Simulation summary

## CH4N2Se [Pmc2_1], strained +5.4% in shear between [100] and [001]
rVV10 results
E(ε) − E(0): 0.139 meV per atom
stress in shear: 0.052 GPa

## Nb4W2CoPt [R-3m]
r2SCAN results
atomic volume: 16.3 Å³ per atom

## Zr6O3N [R-3]
SevenNet-l3i5 (machine-learned potential) results
bulk modulus K: 208 GPa

## ordered Si0.5Ge0.5 [P-6m2], -0.75% biaxial strain parallel to (10-10)
r2SCAN results
average electron effective mass: 0.32 m0

## Ruddlesden-Popper Sr2TiO4 [I4/mmm], strained +1.5% in shear between [110] and [001]
SOGGA11 results
remark: doubtful
average electron effective mass: 0.67 m0

## C20H14N4 [P-1], at a pressure of 1.5 GPa
r2SCAN+D3(BJ) results
atomic volume: 8.7 Å³ per atom
experimental value: C20H14N4 (P-1) at ambient pressure: volume = 10.10 Å³/atom (150 K, diffraction)

## CaV2O5 [Pmmn]
PBEsol results
remark: not the ground state
formation energy from the elements: -2.60 eV per atom

## Ca2LiAuIn4 [Amm2]
HSE06 results
atomic volume: 24.1 Å³ per atom

## Co4SiGe [Pmc21]
HSE06 results
remark: doubtful: the cell isn't fully relaxed
DOS within ~0.4 eV of EF: 0.251 states/eV per atom
spin polarization ratio near the Fermi energy: -15.60 %
maximum atom-resolved spin moment: 1.816 Bohr magnetons

## Cd3Al2S5Se [R3]
SevenNet-l3i5 (machine-learned potential) results
GH: 16.05 GPa
E_VRH: 42.23 GPa
elastic tensor component C11: 58.22 GPa
elastic tensor component C12: 26.33 GPa
elastic tensor component C13: 26.92 GPa
elastic tensor component C33: 68.69 GPa

## Zr2CdC [P63/mmc]
PBEsol results
bulk modulus K: 114 GPa

## Hf4SnS3Se7 [P3m1], uniaxial strain ∥ [1-100]: -0.8%
HSE06+D3 results
average transverse strain: 0.137 %

## Y5BSe4 [I4/m]
r2SCAN results
DOS within ~0.2 eV of EF: 0.322 states/eV per atom

## In8N4P2SbAs [Cm]
HSEsol results
calculated band gap: 0.00 eV

## Cs2Ca2H2Cl3F [Cmme]
TM results
remark: doubtful: it includes the strain energy of another functional's geometry
formation energy from the elements: -1.95 eV per atom

## MnInAsSe [R3m]
r2SCAN results
remark: not the ground state
elastic tensor component C33: 87.51 GPa
elastic tensor component C44: 17.15 GPa
maximum atom-resolved spin moment: 4.492 Bohr magnetons
polycrystalline Poisson's ratio ν (Hill average): 0.330
isotropic aggregate VP: 4.118 km/s
transverse sound velocity vt of the polycrystalline aggregate: 2.076 km/s

## TiIr2B4 [Immm]
PBEsol results
formation energy from the elements: -0.54 eV per atom

## Ruddlesden–Popper Sr3Ru2O7 [I4/mmm]
PBEsol results
DOS within ~0.4 eV of EF: 0.473 states/eV per atom
spin polarization ratio near the Fermi energy: -14.11 %
maximum atom-resolved spin moment: 0.994 Bohr magnetons

## Mo2Sn3Se10 [C2/m]
r2SCAN+rVV10 results
remark: doubtful: the cells may differ in a second way, such as a distortion that only some of them made, so their differences needn't come from the stated change
atomic volume: 24.8 Å³ per atom

## MgTaCo2 [Fm-3m]
r2SCAN+SOC results
net magnetization: 0.26 μB/atom

## NbF5 [P4/n], at 1.5 GPa
HSE06+D3 results
calculated lowest direct bandgap: 7.165 eV

## Li3In [I4/mmm]
r2SCAN results
elastic tensor component C13: 21.63 GPa
elastic tensor component C33: 33.99 GPa
elastic tensor component C44: 28.02 GPa
polycrystalline Poisson's ratio ν (Hill average): 0.250
isotropic aggregate VP: 3.877 km/s
transverse sound velocity vt of the polycrystalline aggregate: 2.238 km/s

## h-BN [P6_3/mmc], -4.5% biaxial strain parallel to (0001)
GFN1-xTB (tight binding) results
average electron effective mass: 0.69 m0

## BaZrO3 [P2_1/m], constrained to the BaTiO3 lattice
HSE06+BSE results
n(589 nm) with excitonic effects: 1.955